Simulation summary

K3Rb2AuO2Te (P-4m2); PBEsol; electron band mass 0.93 m_0
Ni5S7O (Cm); PBEsol; E_form -0.40 eV per atom
Mg3RhPt2 (P-3m1), V_{Pt}^{0} center (site 2 of 3), supercell of 48 atoms; BLYP; electronic density of states near the Fermi level (within about 0.4 eV) 0.274 states/eV per atom
AuAs2OF11 (P1), close dopant pair; LDA; electronic density of states near the Fermi level (within about 0.4 eV) 0.089 states/eV per atom
AgCuS (copper silver sulfide) (Pnma), (100) facet, 11.9 Å thick film; sX-LDA; VBM depth below vacuum 3.99 eV
Ir3Si2 (P-3m1), (11-20) facet, 7.9 Å thick film; HSE12 (remark: doubtful: it includes the strain energy of another functional's geometry); surface energy γ 2.59 J/m2
orthorhombic perovskite yttrium orthoscandate, Ti_{Sc} center, substitution level 1/8; r²SCAN; lattice constant a 5.711 Å; b lattice parameter 7.868 Å; c 5.411 Å; average distance from the dopant site to its 6 nearest neighbors 2.060 Å; change in average atomic volume -0.752 %
LuScTa2O8 (P2), V_{Ta}^{0} center (site 1 of 2), 24-atom cell, μi = μi(pure element); PBEsol; E_form 15.35 eV
A7 elemental antimony, Al_{Sb} center, substitution level 1/32; HSE06; substitutional energy 0.23 eV
BaNbAs (P4/nmm), O_{i}^{0} center, 24-atom cell, μi = μi(pure element); r²SCAN; E_form -4.08 eV
In2Ga3AlAs6 (Pmm2), Se_{As} center (site 4 of 4), substitution level 1/12; HSE06; computed widest gap in the density of states around EF 0.658 eV; computed energy separation between the highest filled and lowest empty states 0.000 eV
Nb2VAu (P4/mmm), (110) facet, 6.8 Å thick film; r²SCAN; electronic density of states near the Fermi level (within about 0.2 eV) 0.822 states/eV per atom
BeCdO2 (I-42d), (110) surface, 6.5 Å film; r²SCAN+rVV10 (remark: doubtful: it includes the strain energy of another functional's geometry); surface energy γ 1.28 J/m2
GaAlAsSb (R3m); r²SCAN; lattice constant a 4.186 Å; c 41.03 Å
Pt7AlGe2 (I4/mmm), (100) facet, 4.0 Å thick film; r²SCAN; surface energy γ 1.74 J/m2
Ta10Nb (C2/m), (001) facet, 21.3 Å thick film; r²SCAN+SOC; workfunction 3.75 eV
MnPt2Sn4 (R-3m), Co_{Pt} center, substitution level 1/8; HSE06; electronic density of states near the Fermi level (within about 0.4 eV) 0.299 states/eV per atom; spin polarization near the Fermi level 0.63 %; net μ_spin per cell 16.59 Bohr magnetons; largest local spin magnetic moment μ_spin 4.286 Bohr magnetons
tetragonal VIr, Nb_{Ir} center, substitution level 1/16; r²SCAN+rVV10; electronic density of states near the Fermi level (within about 0.4 eV) 0.863 states/eV per atom
Ti4Ag7Au (I4mm); PET-OMat-S (machine-learned potential); bulk modulus B0 96 GPa
InGa4P5 (R3m), Zn_{Ga} center (site 2 of 4), with 25% zinc; r²SCAN (remark: doubtful: two programs disagree under PBEsol); c 48.22 Å
IrPTe (Pca21), (010) facet, 18.2 Å thick film; HISS; conduction band minimum below the vacuum level 4.02 eV
LaTaN2O (Pmc21), (110) facet, 9.9 Å thick film; HSE06; computed band gap Eg 2.85 eV; vs observed: bulk LaTaN2O (perovskite): optical gap 2.0 eV (powder, from absorption onset wavelength, diffuse reflectance)
hexagonal perovskite NaBa3Ru2O9, Mn_{Ru} center, substitution level 1/4; HSE06 (remark: not the ground state; doubtful: it includes the strain energy of another functional's geometry); substitutional energy -0.37 eV
Ga3P2As (Pm), Te_{As} center (site 1 of 2), with 12.5% tellurium; r²SCAN; lattice constant a 6.800 Å; b lattice parameter 3.929 Å; c 9.597 Å; average distance from the dopant site to its 4 nearest neighbors 2.667 Å; change in average atomic volume 1.559 %
wurtzite-stannite copper cadmium germanium sulfide; BEEF-vdW; computed widest gap in the density of states around EF 0.388 eV; computed energy separation between the highest filled and lowest empty states 0.388 eV; vs observed: band gap 2.05 eV (orthorhombic wurtzite-like, quoted from earlier experiment)
NiAgCu2In2 (P3m1), (11-20) surface, 6.6 Å film; PBEsol (remark: doubtful: the cell's symmetry or starting geometry may have kept it from a lower structure); surface energy γ 1.11 J/m2
V2Al3 (P4132), (001) facet, 6.6 Å thick film; HSEsol (remark: doubtful: it includes the strain energy of another functional's geometry); surface energy γ 1.94 J/m2
Hf5Al2N3 (R-3m), V_{N}^{0} center (site 1 of 2), supercell of 40 atoms; r²SCAN; electronic density of states near the Fermi level (within about 0.4 eV) 0.409 states/eV per atom
CdCoO2 (P4/mmm); HSE06; total magnetic moment per atom 0.75 μ_B/atom
YZr2Zn9 (C2/m), Sc_{Zr} center, substitution level 1/6; BLYP; electronic density of states near the Fermi level (within about 0.4 eV) 0.673 states/eV per atom
VMn2Ga (Fm-3m); PBEsol+DMFT; largest long-lived d-shell local moment in the paramagnetic state 1.679 Bohr magnetons; highest instantaneous on-site magnetic moment of the d electrons 2.607 Bohr magnetons; quasiparticle mass enhancement factor m*/mb 3.272
V5O12 (P1), neutral Li interstitial, 34-atom cell; HSE06; max. displacement of host atoms 0.174 Å